First-principles data

formula  space group  system  method  remark  result  measured
epsilon-FeSi  P213  Sn(Fe), 1 in 16  DFT-r2SCAN  -  substitution energy 3.69 eV  -
Al8Hf3Sc  Cm  -  DFT-PBEsol  -  density of states within about 0.4 eV of the Fermi level 0.370 states/eV per atom  -
BiBa2SbO6(010) surface  C2/m  9.0 Å film  HISS  -  calculated smallest direct gap 2.028 eV  -
InZr4GeN2  P-6m2  Va(In)^{0}, 32-atom cell, from the pure elements  r2SCAN+D3(BJ)  doubtful  defect formation energy 2.91 eV  -
TiZrAs(100) surface  I4/mmm  5.6 Å film  r2SCAN+SOC  -  work function 3.73 eV  -
MgYCuP2  P3m1  (11-20) surface, 4.0 Å film  WC  -  ionization potential 4.06 eV  -
full-Heusler PbPd2Sc(110) surface  -  4.7 Å film  MACE-MPA-0 (machine-learned potential)  -  surface energy 0.73 J/m²  -
In8As7Sb  R3  neutral As-on-In antisite (site 2 of 4), 32-atom cell, from the pure elements  r2SCAN+SOC  doubtful: it includes the strain energy of another functional's geometry  defect formation energy 1.03 eV  -
GaSc3O  Pm-3m  Ga(Sc)^{0}, 40-atom cell  DFT (LDA)  -  density of states within about 0.4 eV of the Fermi level 0.623 states/eV per atom  -
Hg2SnCs2Te4  C2/m  -  DFT-HSE06  -  shortest distance between two atoms 2.760 Å  -
In4Ag2Sc  P4/mmm  Zn(In), 1 in 16  DFT-HSE06  -  density of states within about 0.4 eV of the Fermi level 0.319 states/eV per atom  -
Fe3Al  I4/mmm  (100) surface, 8.0 Å film  DFT-PBEsol  -  calculated band gap 0.00 eV  bulk Fe3Al (Fm-3m): band gap 0 eV (metallic, no gap)
CaPt2AlSi  P4/nmm  -  PET-OMat-S (machine-learned potential)  -  elastic constant C44 46.24 GPa; Poisson's ratio (Hill average) 0.412; longitudinal speed of sound in a polycrystal 3.991 km/s; transverse speed of sound in a polycrystal 1.544 km/s; elastic Debye temperature 198.1 K  -
Sn2ZnHf6  P-62m  -  DFT-PBEsol  -  energy of formation -0.33 eV per atom  -
ZrRu17  C2/m  close pair  DFT-r2SCAN  doubtful  interaction energy of the pair (negative for attraction) 0.226 eV  -
YSc5S6  C2/m  neutral Y-on-Sc antisite (site 2 of 3), 36-atom cell  DFT-r2SCAN  -  density of states within about 0.4 eV of the Fermi level 0.509 states/eV per atom  -
Ca3Al2O6  I4/mmm  (101) surface, 3.6 Å film  SevenNet-0+D3(BJ) (machine-learned potential)  -  surface energy 1.25 J/m²  -
PdPt3Se8  R-3m  -  r2SCAN+D3(BJ)  -  lattice constant a 7.376 Å; lattice constant c 17.09 Å; density 8.186 g/cm³; mean distance to the nearest neighbour 2.505 Å; mean spacing of the layers 5.698 Å  -
AsP  C2/m  2D sheet, 5 layers  mBEEF  -  density of states within about 0.2 eV of the Fermi level 0.089 states/eV per atom  -
monoclinic WMgO4  -  Mo(Mg), 1 in 4  HISS  doubtful: differences from other cells or methods may come from unequal k-meshes, smearings or other settings  largest spin moment on one atom 1.983 μB  -
V2BaF6(10-11) surface  P-31m  14.3 Å film  HISS  not the ground state  ionization potential 4.89 eV  -
Ca3Zn2Ga  P4/mmm  (110) surface, 7.6 Å film  DFT (LDA)  -  work function 2.54 eV  -
Ga4P2AsSb  Pm  Sn substituting for As, 1 in 4  optB88-vdW  doubtful: it includes the strain energy of another functional's geometry  substitution energy 1.23 eV  -
Al2Zn2Au5(001) surface  C2/m  10.4 Å film  HSE12s  -  density of states within about 0.2 eV of the Fermi level 0.219 states/eV per atom  -
V2CAs2  R-3m  2D sheet, 2 layers  rVV10  -  density of states within about 0.2 eV of the Fermi level 0.738 states/eV per atom  -
In5NP3As  Cm  -  DFT-r2SCAN  -  energy of formation -0.24 eV per atom  -
Ta3W2Mo2P7  P3m1  Mn substituting for W (site 1 of 2), 1 in 6  DFT-PBEsol  -  substitution energy 0.26 eV  -
ordered Cd0.5Hg0.5S0.25Te0.75  R3m  -  PBEsol+D3(BJ)  -  calculated band gap 0.00 eV  -
CeSi2(110) surface  I41/amd  5.7 Å film  DFT-HSE06  -  calculated band gap 0.00 eV  bulk CeSi2 (I41/amd): band gap 0 eV (a metal, no gap)
ordered Ba0.5Sr0.5Pt4B  P6/mmm  Va(Pt)^{0} (13-fold site), 36-atom cell, from the pure elements  DFT-r2SCAN  -  defect formation energy 1.81 eV  -
Cs2BaI4  C2/m  (001) surface, 9.3 Å film  DFT-r2SCAN  -  surface energy 0.11 J/m²  -
In3Ni(100) surface  P42/mnm  16.9 Å film  GAM  -  density of states within about 0.2 eV of the Fermi level 0.471 states/eV per atom  -